First-principles data

Crystal, Space group, System, Method, Result, measured
Ga4Al3Sb7, Cm, -, DFT-r2SCAN, a 7.534 Å; length of lattice vector b 4.349 Å; lattice constant c 24.99 Å, -
GeSi4, Cm, -, DFT-PBEsol, a 6.722 Å; length of lattice vector b 3.879 Å; lattice constant c 15.99 Å, -
CsI3, Pnma, -, DFT-PBE, a 11.26 Å; length of lattice vector b 7.238 Å; lattice constant c 10.49 Å; density ρ 3.992 g/cm³; mean distance to the closest neighbouring atom 3.194 Å; shortest interatomic distance 2.905 Å, "a = 11.09, b = 6.86, c = 9.98 Å (diffraction, on the paper's own axes), density = 4.47 g/cm³ (orthorhombic, 298 K)"
monoclinic HfO2, -, "substitutional bismuth on the hafnium site, 1/8 substitution", DFT-PBE, a 5.214 Å; length of lattice vector b 5.251 Å; lattice constant c 5.417 Å; average distance from the dopant site to its 7 nearest neighbors 2.291 Å; lattice volume change on a per-atom basis 3.140 %, -